First-principles data

When Pb3SSe2 [I4/mmm] is calculated with PET-OMat-S (machine-learned potential), the volume is 29.1 Å³/atom.
We ran rigid-ion Morse (force field) on BaCu2O2 [I4_1/amd] (remark: doubtful: it relaxed to a cell whose proportions differ from the given one's by over 8%) and found that its volume is 16.0 Å³/atom. Experimentally, it has a volume of 16.48 Å³/atom (diffraction).
When cubic germanium telluride [Fm-3m] is calculated with DFT (PBEsol), the volume is 25.6 Å³/atom. Experimentally, GeTe (Fm-3m) has a volume of 27.27 Å³/atom (diffraction).
We ran PBEsol+D3(BJ) on silver copper sulfide (AgCuS) [Cmcm] (biaxial ε∥ = -3.6%, (010) plane) (remark: doubtful: it relaxed to a cell whose proportions differ from the given one's by over 8%) and found that its volume is 15.7 Å³/atom. Experiment gives unstrained AgCuS (Cmcm) a volume of 18.00 Å³/atom (diffraction).
When Ag2Li3F5 [I4/mmm] (at p = 1.5 GPa) is calculated with PET-MAD-S 1.6 (machine-learned potential) (remark: doubtful: it relaxed to a cell whose proportions differ from the given one's by over 8%), the volume is 10.6 Å³/atom.
We ran r2SCAN meta-GGA on Ba2ZrTaO6 [P4/mmm] and found that its volume is 14.3 Å³/atom.
We ran MACE-MPA-0 (machine-learned potential) on NiAu2O4 [I4_1/a] (biaxial ε∥ = +1%, (001) plane) (remark: doubtful: it relaxed to a cell whose proportions differ from the given one's by over 8%) and found that its volume is 12.4 Å³/atom.
We ran PBE+U on Cu6MnO4 [P4_2/nmc] and found that its volume is 12.6 Å³/atom.
When LiAg3O2 [Ibam] is calculated with DFT (PBEsol), the volume is 13.6 Å³/atom. Measurements on it find a volume of 14.10 Å³/atom (diffraction).
When Cr4GaAlC2 [P-6m2] (biaxial ε∥ = -1%, (0001) plane) is calculated with PET-MAD-S 1.6 (machine-learned potential), the volume is 10.7 Å³/atom.
We ran DFT (PBE) on scheelite-type rubidium perrhenate and found that its volume is 20.2 Å³/atom.
We ran DFT (PBEsol) on WMo3N4 [P6_3mc] and found that its volume is 9.9 Å³/atom.
When Si5C3Ge2 [I-4m2] (+0.8% biaxial strain in the (001) plane) is calculated with DFT (PBEsol), the volume is 13.9 Å³/atom.
We ran MACE-MPA-0 (machine-learned potential) on Sc2GaN3 [P-3m1] and found that its volume is 10.9 Å³/atom.
We ran CHGNet 0.3.0+D3(BJ) (machine-learned potential) on WSeTe [P6_3mc] and found that its volume is 22.2 Å³/atom.
When VMo3S8 [Imm2] is calculated with optB88-vdW, the volume is 18.2 Å³/atom.
When RuCuAl4 [P4/mmm] (at p = 2.5 GPa) is calculated with PET-OMat-S (machine-learned potential), the volume is 16.4 Å³/atom.
When TlLuS2 [R-3m] (+1% uniaxial strain along [0001]) is calculated with MACE-MPA-0 (machine-learned potential), the volume is 25.6 Å³/atom.
We ran SevenNet-l3i5 (machine-learned potential) on LaYAl2O6 [P4/mmm] and found that its volume is 10.7 Å³/atom.
When TiMo2NbS8 [P3m1] (biaxial ε∥ = +1%, (0001) plane) is calculated with GFN1-xTB (tight binding), the volume is 17.5 Å³/atom.
We ran r2SCAN meta-GGA on HfTiZr2O8 [I-42m] (biaxial ε∥ = +2.25%, (001) plane) and found that its volume is 11.4 Å³/atom.
When CsNaH2 [R-3m] is calculated with PET-OMat-S (machine-learned potential), the volume is 22.8 Å³/atom.
We ran MACE-MPA-0 (machine-learned potential) on ZrSiC2 [P6_3mc] (-0.75% [0001] uniaxial strain) and found that its volume is 13.3 Å³/atom.
We ran EAM (force field) on sodium (Na) [Im-3m] (at p = 2 GPa) and found that its volume is 32.9 Å³/atom. In the lab, Na (Im-3m) at ambient pressure shows a volume of 37.71 Å³/atom (5 K, diffraction).